DFT results

crystal, symmetry, system, theory, remark, result, measured
CuSnO2, -, "sheet, -0.75% biaxial strain in its plane", PET-MAD-S 1.6 (machine-learned potential), -, "E_strained − E_unstrained 1.479 meV atom⁻¹; average in-plane stress σ2D (+ tensile, − compressive) -0.892 N/m", -
FeCoSi4, R-3m, +2.4% uniaxial strain along [1-100], vdW-DF, -, "N(E) within ~0.2 eV of EF 0.653 states/eV per atom; E_strained − E_unstrained 2.511 meV atom⁻¹; σ (uniaxial, tension positive) 2.582 GPa", -
IrPdGeSi, Pm, +1.2% biaxial strain in the (100) plane, revPBE, -, N(E) within ~0.2 eV of EF 0.171 states/eV per atom, -
YSc₂Ga₂N₅, "R3̄m, rhombohedral", lattice parameters set to YSc₂In₂N₅ values, DFT-PBEsol, -, nearest-neighbor distance averaged over all atoms 2.291 Å; average nearest-neighbor distance at the 6-coordinate Ga site 2.266 Å, -
MgS, "P6₃mc, hexagonal", -, DFT-PBEsol, without LO-TO splitting, ω_max(Γ) 393 cm^-1, MgS (Fm-3m): highest zone-centre phonon = 240 cm⁻¹ (infrared spectroscopy)
Sr₂AlNbO₆, "P4/mmm, tetragonal", "biaxial ε∥ = -3%, (100) plane", DFT (r2SCAN), -, E_strained − E_unstrained 28.05 meV atom⁻¹; average in-plane stress (σxx + σyy)/2 (tensile > 0) -13.29 GPa, -
SnPb3O4, I4mm, -2.4% biaxial strain in the (001) plane, rev-vdW-DF2, -, electron band mass 0.34 m0, -
GaSn₃, "Fm3̄m, cubic", -, WC, -, N(E) within ~0.2 eV of EF 0.676 states/eV per atom, -
ordered Ge₀.₇₅Si₀.₂₅O₂, "Cmmm, orthorhombic", "+1.5% (100) biaxial strain, out-of-plane dimension fixed", DFT (r2SCAN), -, hole effective mass (harmonic mean over directions) 1.316 m0; E_strained − E_unstrained 8.427 meV atom⁻¹; average in-plane stress (σxx + σyy)/2 (tensile > 0) 10.41 GPa, -
AgCuCl₂, "P3m1, trigonal", "biaxial ε∥ = +3.6%, (0001) plane", DFT-PBE, without LO-TO splitting, ω_max(Γ) 224 cm^-1, -
YSc₂In₂N₅, "R3m, rhombohedral", "biaxial ε∥ = -1%, (0001) plane", DFT-PBEsol, -, unit-cell edge length a 3.261 Å; length of lattice vector c 39.64 Å; calculated density 6.527 g/cm^3; nearest-neighbor distance averaged over all atoms 2.278 Å; shortest center-to-vertex distance in the Sc coordination polyhedron 2.238 Å; longest Sc bond length in the first coordination shell 2.286 Å, -
ordered Cd₀.₅Zn₀.₅S, "P3m1, trigonal", "biaxial ε∥ = -3%, (0001) plane", HSEsol, -, calculated energy gap 2.1 eV, -
TiMoSe₄, "P6̄m2, hexagonal", lattice parameters set to WMoSe₄ values, PBE+D3(BJ), -, nearest-neighbor distance averaged over all atoms 2.525 Å; average nearest-neighbor distance at the 6-coordinate Ti site 2.523 Å, -
rock-salt ScN, "Fm3̄m, cubic", uniaxially strained by +1.5% along [001], DFT-PBEsol, -, "N(E) within ~0.2 eV of EF 0.030 states/eV per atom; E_strained − E_unstrained 2.725 meV atom⁻¹; σ (uniaxial, tension positive) 5.264 GPa", -
Pt2SiGe, Pmc21, +0.75% uniaxial strain along [100], DFT-PBE, -, calculated energy gap 0.0 eV, -
Mg₃Hf₂O₇, "Cmc2₁, orthorhombic", "biaxial ε∥ = +1.5%, (001) plane", DFT (r2SCAN), -, calculated lowest direct band-gap energy E_dir 5.002 eV, -
SrPbZr2O6, Pmm2, "+1.6% biaxial strain in the (010) plane, other dimensions held", DFT-PBE, -, nearest-neighbor distance averaged over all atoms 2.159 Å; shortest center-to-vertex distance in the O coordination polyhedron 1.978 Å; longest O bond length in the first coordination shell 2.144 Å, -
LiBiV₄O₁₂, "P1̄, triclinic", 2.5 GPa, DFT (r2SCAN), -, longest Li bond length in the first coordination shell 2.214 Å; volumetric change -2.803 %, -
Ba4Cu2O3S3, Cm, -, MACE-MPA-0 (machine-learned potential), without LO-TO splitting, ω_max(Γ) 467 cm^-1, -
TiSi₃C₄, "P4̄m2, tetragonal", uniaxially strained by +1.2% along [001], DFT-PBEsol, -, "E_strained − E_unstrained 1.277 meV atom⁻¹; σ (uniaxial, tension positive) 3.235 GPa", -
La₄Y₂O₉, "C2/m, monoclinic", "biaxial ε∥ = +1.6%, (001) plane", DFT-PBE, -, volume per atom 16 Å³ per atom, -
ordered Sn₀.₂₅Ge₀.₇₅, "P6̄m2, hexagonal", "biaxial ε∥ = -2%, (0001) plane", PET-MAD-S 1.6+D3(BJ) (machine-learned potential), -, E_strained − E_unstrained 7.586 meV atom⁻¹; average in-plane stress (σxx + σyy)/2 (tensile > 0) -2.430 GPa, -
PtSiCSn, "P3m1, trigonal", -, DFT (LDA), -, N(E) within ~0.2 eV of EF 0.348 states/eV per atom, -
ordered Ge₀.₉Si₀.₁, "R3m, rhombohedral", -, PET-MAD-S 1.6 (machine-learned potential), -, volume per atom 23 Å³ per atom, -